RPBE gives scheelite HfGeO4 an incompressibility of 193 GPa. When it is measured, the bulk modulus is 242 GPa (high-pressure angle-dispersive powder X-ray diffraction). PBE+D3 gives MnPS3 (C2/m) (remark: D3 may have made this false) a ΔE_f of -0.47 eV per atom. r2SCAN+rVV10 gives α-Cr2O3 an incompressibility of 240 GPa. When it is measured, the bulk modulus is 224 GPa (corundum). HSE06+D3 predicts that ScGdO3 (No. 62) has a theoretical minimum direct band gap of 6.26 eV. rVV10 predicts that SrGe2 (P-3m1) has a lattice parameter a of 4.206 Å and a cell parameter along the c axis of 5.180 Å. When it is measured, a = 4.104, c = 5.165 Å (diffraction). PET-OMat, Reuss's bound at 300 K, on a structure that the potential relaxed and DFT didn't predicts that malayaite (SnCaSiO5) has an incompressibility of 100 GPa. r2SCAN+D4 predicts that bcc Cs has a V/N of 122.1 Å³ per atom. When Cs (Im-3m) is measured, the volume is 111.66 Å³/atom (78 K, diffraction). RPBE gives EuSe2 (No. 140) a spin moment at the Eu site of 6.78 μB. rVV10 predicts that fluorite-type SrCl2 has a shear modulus (isotropic average) of 14.5 GPa, a polycrystalline elastic modulus E of 38.8 GPa, an aggregate Poisson's ratio of 0.336, an elastic constant C11 of 74.2 GPa, an elastic constant C12 of 22.0 GPa and an elastic constant C13 of 22.0 GPa. Measurements on it find a shear modulus of 14.34 GPa (fluorite, single crystal, 300 K, isotropic Hill average from single-crystal elastic constants, ultrasonic pulse), a Poisson's ratio of 0.313 (fluorite, 300 K, Hill average of single-crystal constants, pulse ultrasonic elastic constants), a C11 of 70.2 GPa (195 K, ultrasonic pulse echo) and a C12 of 16.4 GPa. r2SCAN0 predicts that chalcopyrite GaAgS2 (remark: of the electrons alone, at long wavelengths) has a RI of 2.31 and a double refraction of 0.0537. As measured, it has a refractive index of 2.4 (chalcopyrite, mid-infrared) and a size of the birefringence of 0.053 (single crystal, negative (ne < no)). r2SCAN+D3 predicts that InO3H3 (No. 148) has a theoretical minimum direct band gap of 3.72 eV. Experiment gives InO3H3 (Im-3) a band gap of 5.17 eV. revTPSS predicts that theta-Al13Fe4 (No. 12) has a ΔE_f of -0.29 eV per atom. r2SCAN+D3 gives hcp Cd (No. 194) a V/N of 21.3 Å³ per atom. In the lab, it shows a volume of 21.59 Å³/atom (diffraction). BLYP gives hessite (Ag2Te) (remark: it relaxed far from the starting structure) a ΔE_f of -0.17 eV per atom. In experiments on it, the formation enthalpy is -37.3 kJ/mol. revTPSS gives C15 ZrMo2 (Fd-3m) a ΔE_f of -0.12 eV per atom. As measured, ZrMo2 (Fd-3m) has a formation enthalpy of -17.4 kJ/mol, or -0.06011 eV/atom (powder, high-temperature direct synthesis calorimetry). DD-r2SCANH with spin-orbit coupling gives Tl2S (R3) (on the r2SCAN+rVV10 structure) a theoretical VBM–CBM gap of 1.35 eV. Experimentally, it has a band gap of 1.12 eV (anti-CdI2-type superstructure, optical absorption).